Computed values

* B2ClBr5 (Pm): rev-vdW-DF2 electron effective mass m* 1.89 m0
* Cr1 Hf2 Ni1 (P4/mmm, No. 123), lattice parameters set to Hf2CrPt values: OFR2 DOS within ~0.2 eV of E_F 1.032 states/eV per atom, average Fermi velocity 2.937 10⁵ m/s, degree of spin polarisation around E_F -41.29 %, largest local spin magnetic moment μ_spin 1.243 μB
* Hf1 Sb4 Sr2 Zr1 (P2/m, No. 10): SCAN+rVV10 (remark: doubtful: it includes the strain energy of another functional's geometry) E_form -0.85 eV per atom
* LaSO (Cmce): evGW0@PBEsol computed smallest direct gap 4.028 eV, median optical excitation energy 9.751 eV
* Bi1 Cu1 O2 (P21/m, No. 11), ε_biax = -2.25% in the (001) plane, all other strains zero: PBE0 computed smallest direct gap 2.855 eV
* Nb3Mo2Cu (P4/mmm): PBEsol (remark: without LO-TO splitting) maximum zone-center phonon frequency (no LO-TO splitting) 243 1/cm
* KBaAs (F-43m): HSE06 D_calc 3.504 g/cm3, avg. NN distance r_NN 3.382 Å, unit-cell parameter a 7.811 Å, avg. NN distance at the As site (8 neighbors) 3.382 Å
* Al1 Fe2 Ga1 Rh2 Ti2 (P-4m2, No. 115): MACE-MPA-0 (machine-learned potential) lowest q = 0 optical phonon frequency ν_opt (minus sign if imaginary) 140.8 1/cm
* Cs1 La1 Se2 (R-3m, No. 166): PBEsol+SOC orientationally averaged effective hole mass (harmonic average) 0.589 m0
* C1 Ge3 Si2 Sn2 (Cmm2, No. 35), shear strain of +1.5% between the [001] and [010] directions: PBEsol DOS within ~0.2 eV of E_F 0.207 states/eV per atom, E(ε) − E(0) 0.633 meV per atom, τ 0.626 GPa
* Br3 Fe2 N3 P2 (P1, No. 1): MS0 net spin moment 0.00 μ_B/atom
* Ag2 Al1 Ni1 Sc4 (R-3m, No. 166): SevenNet-0 (machine-learned potential) atomic volume 19.1 Å^3/atom
* Bi1 In1 S3 Sb2 Te3 (Cm, No. 8), ordering with Cm symmetry, 67% of pairs unlike: HSE06+D3(BJ) computed band gap 0.81 eV
* Hg2 Se1 Te2 Zn1 (P3m1, No. 156), pressure: 6 GPa: r2SCAN (remark: doubtful: two programs disagree under PBEsol) Im(ñ) at 589 nm 0.840
* Nb1 Pt8 (I4/mmm, No. 139): LDA DOS within ~0.2 eV of E_F 0.893 states/eV per atom
* C6H8N2O2 (P21/c, No. 14): PET-OMAD-S+D3(BJ) (machine-learned potential) atomic volume 8.2 Å^3/atom; vs experimental value: volume = 9.31 Å³/atom (293 K, diffraction)
* Eu2Au4AgSn3 (P-4m2): HSE06 net spin moment 1.41 μ_B/atom
* Bi1 Cs1 Na2 (R3m, No. 160): r2SCAN computed band gap 0.20 eV
* CaMgGe (P-62m), +2.4% uniaxial strain along [0001]: SOGGA11 atomic volume 25.3 Å^3/atom
* As1 Mn2 P1 Pt10 (I4/mmm, No. 139), ferromagnetic: HISS DOS within ~0.4 eV of E_F 0.297 states/eV per atom, degree of spin polarisation around E_F 1.37 %, largest local spin magnetic moment μ_spin 4.541 μB
* Au4 Ni1 (I4/mmm, No. 139), lattice parameters set to Pd4Ni values: r2SCAN avg. NN distance r_NN 2.624 Å, avg. NN distance at the Au site (12 neighbors) 2.745 Å
* Ca1 Ge1 O8 Se2 (R-3m, No. 166): MACE-MPA-0 (machine-learned potential) (remark: without LO-TO splitting) maximum zone-center phonon frequency (no LO-TO splitting) 840 1/cm
* Lu2 S7 Zr2 (Fd-3m, No. 227), lattice parameters set to La2Zr2S7 values: r2SCAN Poisson's ratio (Hill) 0.326, polycrystalline longitudinal sound velocity 4.504 km s⁻¹, transverse wave speed c_T in a polycrystalline solid 2.289 km s⁻¹, elastic Debye temperature θ_D 261.4 K
* S1 Sb2 Se2 (R3m, No. 160): r2SCAN+rVV10 lowest q = 0 optical phonon frequency ν_opt (minus sign if imaginary) 49.55 1/cm
* C8H26Al2N4 (P-1, No. 2), pressure: 4.5 GPa: r2SCAN+D3(BJ) orientationally averaged effective hole mass (harmonic average) 2.974 m0
* Al2 Co1 Pt1 (R3, No. 146): EAM (force field) atomic volume 14.5 Å^3/atom
* Ga2 Hg1 Mn1 Sr1 (P4/mmm, No. 123): r2SCAN reflectivity at 589 nm 48.15 %, refractive index n (λ = 589 nm) 2.974, Im(ñ) at 589 nm 2.674, refractive index n (λ = 193 nm) 0.925, Im(ñ) at 193 nm 1.815
* Co8 Cu2 Ga1 In5 (I4/mmm, No. 139): PBEsol+DMFT computed band gap 0.00 eV
* ordered Ga0.2Al0.8Sb (I-4m2, No. 119): HSE06 atomic volume 29.3 Å^3/atom
* Co2 Cu1 Pt1 (P4mm, No. 99): PBEsol lowest q = 0 optical phonon frequency ν_opt (minus sign if imaginary) 114.9 1/cm
* C5H9NSe3S (P1): HSE06+D3 atomic volume 13.6 Å^3/atom
* ordered TaW0.2Mo0.8 (P4/mmm, No. 123): MACE-MPA-0 (machine-learned potential) lowest q = 0 optical phonon frequency ν_opt (minus sign if imaginary) 40.04 1/cm